Sr2CaWO6 (P21/c)
functional: r2SCAN+rVV10
V/N: 13.7 Å3/atom
lab value: volume 13.84 Å³/atom (293 K, diffraction)

chalcopyrite ZnSiAs2 (I-42d)
functional: PBEsol, with HSE06's band energies
acoustic phonon contribution to electron resistivity (to the nearest 5%): 15 %
τ_m (electrons): 94 fs
best-axis electron mobility from a full-matrix-element calculation: 570 cm² V⁻¹ s⁻¹
thermopower magnitude at an electron density of 10¹⁸ cm⁻³ from the same model: 390 μV/K
n-type density-of-states effective mass from HSE06 bands: 0.53 m0
μ_e ⊥ c (tetragonal, trigonal or hexagonal): 570 cm² V⁻¹ s⁻¹

Rh₆TmSi₄(303̄1) surface (P6̄m2)
functional: r²SCAN
surface energy γ: 2.15 J/m²

In₃SiO₆ (R3̄)
functional: r²SCAN
ρ(300 K): 74.4 μΩ-cm